Computed values

GGA-PBE run on Ge1 Nb3 (Pm-3m) finished: volume = 17 Å³/atom; vs measured: Ge1 Nb3 (Pm-3n): volume = 17.25 Å³/atom (diffraction)
PET-OMAD-S (machine-learned potential) run on N2 Ti1 Zr1 (P3m1), under biaxial strain of -0.5% in the (0001) plane finished: volume = 10 Å³/atom
PW91 run on K2PdF4 (I4/mmm) finished: volume = 18 Å³/atom
CHGNet 0.3.0 (machine-learned potential) run on CsCl-type LaHg (Pm-3m), under biaxial strain of +1.5% in the (001) plane finished: volume = 30 Å³/atom; vs measured: unstrained LaHg (Pm-3m): volume = 28.25 Å³/atom (diffraction)
MACE-MPA-0 (machine-learned potential) run on tetragonal BaTiO3 (P4mm) finished: volume = 13 Å³/atom; vs measured: volume = 12.81 Å³/atom (298 K, diffraction)
MACE-MPA-0 (machine-learned potential) run on Au1 C2 O6 Ru1 (R-3) (remark: doubtful: it relaxed to a cell whose proportions differ from the given one's by over 8%) finished: volume = 12 Å³/atom
PET-MAD-S 1.6 (machine-learned potential) run on Cd2TeSe (Cm) finished: volume = 32 Å³/atom
GGA-PBE run on B2 CoFe, at p = 7.5 GPa finished: volume = 11 Å³/atom; vs measured: CoFe (Pm-3m) at ambient pressure: volume = 11.66 Å³/atom (diffraction)
SevenNet-0 (machine-learned potential) run on perovskite EuTiO3 (Pm-3m) finished: volume = 12 Å³/atom; vs measured: volume = 11.91 Å³/atom (diffraction)
PET-OMat-S (machine-learned potential) run on Mg2 O5 Zn3 (R3m), under biaxial strain of -0.8% in the (0001) plane finished: volume = 12 Å³/atom
SevenNet-0+D3(BJ) (machine-learned potential) run on S3 Sb2 (C2/m), [100] axis strained uniaxially by -3% finished: volume = 23 Å³/atom; vs measured: unstrained S3 Sb2 (Pnma): volume = 24.36 Å³/atom (diffraction)
GGA-PBEsol run on Al1 Ga1 O3 (Pmn2_1) finished: volume = 14 Å³/atom